First-principles data

PBE+D3(BJ) predicts that AuGaTe2 [P-6m2] has an average DOS within approximately ±0.4 eV of the Fermi level of 0.480 states/eV per atom. BLYP gives MnCoS [P4/nmm] an average DOS within approximately ±0.4 eV of the Fermi level of 0.709 states/eV per atom, a spin polarization P close to the Fermi level of -12.79 % and a largest local spin magnetic moment μ_spin of 3.388 μB. LAK gives W3P [I-42m] an average DOS within approximately ±0.4 eV of the Fermi level of 0.557 states/eV per atom. As measured, Ni0.5Pt0.5 (alloy, Fm-3m) has an ordered moment of 0.28 μB (for Ni, magnetic diffuse neutron scattering). DFT (PBEsol) predicts that CuAu-type NiPt (spins alternating (110) planes) has an average DOS within approximately ±0.4 eV of the Fermi level of 1.727 states/eV per atom, a largest local spin magnetic moment μ_spin of 0.000 μB and a relative energy E_rel (FM-initialized state taken as zero) of 13.99 meV per Ni atom.